Computed values

tetragonal RbFeTe2 (I-4m2) by r2SCAN+rVV10 -> formation energy from the elements -0.56 eV/atom
ScTiCu3Al (R3m) by r²SCAN -> formation energy from the elements -0.27 eV/atom
orthorhombic Sr2Fe2O5 (Ima2) by r2SCAN+U -> largest atom-resolved magnetic moment 3.89 μ_B, magnetization 0.00 T, energy by which FM order is favored over the best competing order -238 meV per magnetic atom; vs measured: Sr2Fe2O5 (Pnma): ordered moment 4.5 μB (for Fe, 77 K)
TlAlCrF7 (Cmcm) by r2SCAN+rVV10 -> bulk modulus B 55 GPa
hexagonal NaFe5WO11 (P63mc) by r2SCAN+U -> average volume per atom 11.3 Å3/atom
monoclinic SbAs3Se6 (P21) by LDA -> formation energy from the elements -0.10 eV/atom
orthorhombic lithium strontium germanate (Ama2) by HSE06 -> computed band-gap energy 5.73 eV
tetragonal Na2PrMn2As3 (I4/mmm) by r²SCAN -> current spin polarization P (maximized over direction) 0.0 %, maximum altermagnetic spin splitting 0.00 eV, mean altermagnetic spin-splitting energy ⟨ΔE⟩ 0.000 eV
V3Cr2C4 (Cmcm) by PBE -> average volume per atom 9.2 Å3/atom
cubic Laves phase YCo2, compare: mixture by LDA -> volume in the local-density approximation 13.81 Å3/atom, E_form calculated within the LDA -0.247 eV/atom, LDA max. site moment 0.00 μ_B; vs measured: volume 15.65 Å³/atom (diffraction)
BaSrFeO4 (Aea2) by r2SCAN+U -> largest atom-resolved magnetic moment 3.39 μ_B, magnetization 0.47 T, energy by which FM order is favored over the best competing order 1 meV per magnetic atom
trigonal SrCa2P2 (P-3m1) by HSEsol -> net magnetic moment μ 0.00 Bohr magnetons per atom